SevenNet-l3i5 (machine-learned potential) run on CdZnSn2O6 (R3) finished: elastic stiffness coefficient c44 = 20.71 GPa, Poisson's ratio (Voigt–Reuss–Hill average) = 0.370, v_L (polycrystal) = 5.184 km s⁻¹, polycrystalline transverse sound velocity = 2.357 km s⁻¹, θ_D from the mean sound velocity = 338.7 K
bond-order (force field) run on tetragonal ordered Cd0.2Zn0.8Te (I-4m2), pressure: 2 GPa finished: mean atomic volume = 27.6 Å3/atom
r²SCAN run on cubic double perovskite Sr2GaSbO6 finished: CBM effective mass = 0.22 m₀
GGA-PBE run on rhombohedral Sn5Ga3 (R-3m) finished: computed electronic band gap = 0.00 eV
GGA-PBEsol run on orthorhombic LuNbO4 (Cmmm) (remark: doubtful: it includes the strain energy of another functional's geometry) finished: formation energy from the elements = -3.08 eV atom⁻¹
r²SCAN run on rhombohedral ordered In1.5Ga0.5O3 (R3) finished: computed electronic band gap = 2.22 eV
GGA-PBEsol run on orthorhombic EuPtAlGa2 (Imm2) finished: formation energy from the elements = -0.79 eV atom⁻¹
PBE+U run on monoclinic KCoGe2O6 (C2/c) finished: largest on-site spin moment = 3.060 Bohr magnetons
PET-OMat-S (machine-learned potential) run on monoclinic ordered Na0.5Li0.5Pd3 (C2/m) finished: incompressibility = 108 GPa
GGA-PBEsol run on monoclinic ordered Ge0.5Si0.5O2 (P21/c), under uniaxial strain of +2.25% in the [001] direction finished: CBM effective mass = 0.35 m₀
GGA-PBE run on tetragonal Al4Sb3Bi (P-4m2) (remark: doubtful) finished: static dielectric constant = 16.6
GGA-PBE run on orthorhombic W2MoO9 (Cmmm) finished: formation energy from the elements = -2.05 eV atom⁻¹
GGA-PBE run on orthorhombic CsCu2Br3 (Cmcm), -2.4% biaxial strain parallel to (001) finished: first-shell Cs bond distance (max.) = 3.804 Å, strain component in the direction normal to (001) = 2.115 %
r²SCAN run on monoclinic Mn2VPb2O8 (P21/m) finished: magnetic moment per atom = 0.54 μB per atom
GGA-PBEsol run on hexagonal ordered Ge1.5Si1.5N4 (P-6), under biaxial strain of +2.4% in the (0001) plane, other dimensions fixed finished: total energy per atom referenced to zero strain = 20.07 meV per atom, average in-plane stress (σ_xx + σ_yy)/2 (tensile > 0) = 11.28 GPa
HSE06+D3(BJ) run on GeAsSe, ultrathin sheet, biaxial strain ε_∥ = +2% finished: ionization potential = 6.25 eV
GGA-PBEsol run on Sn2SeTe (R-3m), on the lattice of Ge2SeTe finished: average nearest-neighbor distance ⟨d_NN⟩ = 2.829 Å, average distance from the Sn site to its 6 nearest neighbors = 2.864 Å
HSE06@PBE run on trigonal InGa2N3 (P3m1) finished: computed electronic band gap = 1.37 eV
PBE+U run on orthorhombic Ba2LaFe3O7 (Fmmm) finished: formation energy from the elements = -2.50 eV atom⁻¹
PET-MAD-S 1.6 (machine-learned potential) run on beta-Si3N4 finished: mean atomic volume = 10.4 Å3/atom [measured: volume = 10.39 Å³/atom (200 K, diffraction)]
GGA-PBEsol run on ordered MoSe0.5Te1.5, ultrathin sheet (remark: doubtful) finished: ionization potential = 5.14 eV
GGA-PBEsol run on L12 ScIn3, under uniaxial strain of -3.6% in the [111] direction (remark: without LO-TO splitting) finished: highest optical phonon frequency at Γ = 210 1/cm
r2SCANh run on tetragonal Sr2ZrTiO6 (I4/m), pressure: 2 GPa finished: computed electronic band gap = 3.92 eV
SevenNet-0 (machine-learned potential) run on tetragonal NbVZn6 (P4/mmm), -1.5% biaxial strain parallel to (001) finished: total energy per atom referenced to zero strain = 2.823 meV per atom, average in-plane stress (σ_xx + σ_yy)/2 (tensile > 0) = -2.099 GPa
GGA-PBEsol run on rhombohedral BiFeO3 (R3m) finished: length of lattice vector a = 5.438 Å, lattice parameter c = 6.898 Å, D_calc = 8.823 g/cc, average nearest-neighbor distance ⟨d_NN⟩ = 1.989 Å, minimum first-shell coordination distance d_min of Bi = 2.270 Å, first-shell Bi bond distance (max.) = 2.270 Å [measured: BiFeO3 (R3c): density = 8.31 g/cm³ (polycrystal, pycnometer)]
rev-vdW-DF2 run on AlB5N5P (P3m1) finished: density of states within about 0.4 eV of the Fermi energy = 0.154 states/eV per atom
GGA-PBE run on tetragonal PbZrO3 (P4mm) finished: mean atomic volume = 15.1 Å3/atom [measured: PbZrO3 (Pbam): volume = 14.25 Å³/atom (300 K, diffraction)]
AM05 run on trigonal HfZrTiN3 (P3m1), under uniaxial strain of +2.4% in the [11-20] direction finished: computed electronic band gap = 0.00 eV
GGA-PBE run on cubic CoNiSi (F-43m), in the PtNiSi lattice finished: density of states within about 0.2 eV of the Fermi energy = 1.684 states/eV per atom, mean Fermi speed = 1.830 10⁵ m/s, spin polarization near E_F = -69.99 %, largest on-site spin moment = 1.702 Bohr magnetons
GGA-PBE run on δ-Al3Ni2 (P-3m1) finished: length of lattice vector a = 4.042 Å, lattice parameter c = 4.906 Å, D_calc = 4.744 g/cc, average nearest-neighbor distance ⟨d_NN⟩ = 2.444 Å, minimum first-shell coordination distance d_min of Ni = 2.442 Å, first-shell Ni bond distance (max.) = 2.741 Å [measured: a = 4.04, c = 4.9 Å (D5_13 type), density = 4.76 g/cm³ (hexagonal)]
LAK run on Pd finished: DOS(E_F) = 2.490 states/eV per atom, mean Fermi speed = 2.439 10⁵ m/s
GGA-PBEsol run on tetragonal CoPt2Ni9 (P4/mmm) finished: formation energy from the elements = -0.04 eV atom⁻¹